DFT results

Within MS0, NiO (space group R-3m) (uniaxial strain ∥ [11-20]: -2.25%) is found to have a max. atomic spin moment m_s of 1.597 μ_B. Experiment gives unstrained NiO (NaCl type, rhombohedrally distorted, R-3m) an ordered moment of 1.8 μB (for Ni).
FeCaOS (space group Cmc21) (using the CaCoOS cell parameters) was studied in HSE06, where its max. atomic spin moment m_s equals 3.254 μ_B.
MnC2N2SeS (space group Cm) was studied in r2SCAN (remark: not the ground state), where its max. atomic spin moment m_s equals 4.176 μ_B.
RuPbTeO6 (space group P312) (at 5 gigapascals) was studied in vdW-DF2, where its max. atomic spin moment m_s equals 1.410 μ_B.
Within mBEEF, IrLa6O12 (space group R-3) is found to have a max. atomic spin moment m_s of 1.573 μ_B.
SmSb2O4Br (space group P4/mmm) was studied in r2SCAN, where its max. atomic spin moment m_s equals 4.959 μ_B.
Within r2SCAN, PtMnO3 (space group R-3) is found to have a max. atomic spin moment m_s of 4.183 μ_B.
Within HSE06, FeCoO3 (space group R3c) is found to have a max. atomic spin moment m_s of 4.074 μ_B.
SrVF6 (space group R-3m) (+2% biaxial strain in the (11-20) plane, other dimensions held) was studied in PBEsol, where its max. atomic spin moment m_s equals 0.814 μ_B, its ΔE vs. the undeformed cell equals 3.780 meV per atom and its average in-plane normal stress (+ tensile, − compressive) equals 2.210 GPa.
MgVO3 (space group Cmcm) was studied in PBEsol+SOC, where its max. atomic spin moment m_s equals 0.992 μ_B and its magnitude of the largest atomic orbital magnetic moment equals 0.024 μ_B.
FeLaBa2O6 (space group Fm-3m) (using the Ba2ScFeO6 cell parameters) was studied in r2SCAN-L, where its max. atomic spin moment m_s equals 2.319 μ_B.
Fe2Ga2S5 (space group P-3m1) (+2.4% uniaxial strain along [11-20]) was studied in r2SCAN+rVV10 (remark: not the ground state), where its max. atomic spin moment m_s equals 3.562 μ_B, its ΔE vs. the undeformed cell equals 3.376 meV per atom and its σ (uniaxial, tension positive) equals 2.343 GPa.
Within HSE06, paramontroseite VO2 (biaxially strained by +2% in the (001) plane, cell otherwise fixed) is found to have a max. atomic spin moment m_s of 0.904 μ_B, a ΔE vs. the undeformed cell of 10.21 meV per atom and an average in-plane normal stress (+ tensile, − compressive) of 7.647 GPa.
Within HSE06+D3(BJ), orthorhombic CuGeO3 (uniaxial strain ∥ [010]: -1%) (remark: not the ground state) is found to have a max. atomic spin moment m_s of 0.775 μ_B, a ΔE vs. the undeformed cell of 1.251 meV per atom and a σ (uniaxial, tension positive) of -3.406 GPa.
Sr2FeTaO6 (space group Fm-3m) was studied in PBEsol+U (remark: not the ground state), where its max. atomic spin moment m_s equals 4.404 μ_B.
InCdCrF6 (space group P312) was studied in DD-RSH-CAM, where its max. atomic spin moment m_s equals 2.928 μ_B.
Within WC, CoCu2I4 (space group I-42m) is found to have a max. atomic spin moment m_s of 2.016 μ_B.
Within WC, Cu2MnZrS4 (space group Fmm2) is found to have a max. atomic spin moment m_s of 4.051 μ_B.
α-O (space group C2/m) (at 1.5 gigapascals) was studied in r2SCAN, where its max. atomic spin moment m_s equals 0.830 μ_B.
Within PBEsol, CrSbF6 (space group R-3) (using the MoSbF6 cell parameters) (remark: doubtful: two programs disagree under PBEsol) is found to have a max. atomic spin moment m_s of 2.527 μ_B.
Within HSE06, orthorhombic ScGdO3 (uniaxial strain ∥ [100]: +2%) is found to have a max. atomic spin moment m_s of 6.931 μ_B, a ΔE vs. the undeformed cell of 3.823 meV per atom and a σ (uniaxial, tension positive) of 4.913 GPa.
Mn2Fr2BrCl5 (space group Amm2) was studied in DD-RSH-CAM (remark: not the ground state), where its max. atomic spin moment m_s equals 4.711 μ_B.
VNb (space group Fd-3m) (on the lattice of TaNb) was studied in LDA (remark: doubtful), where its max. atomic spin moment m_s equals 0.000 μ_B.
CrSiTe3 (space group R-3) was studied in HSE06+D3(BJ), where its max. atomic spin moment m_s equals 3.382 μ_B. In the lab, it shows an ordered moment of 2.8 μB (rhombohedral van der Waals layered, single crystal, for Cr, 2 K, isothermal magnetization).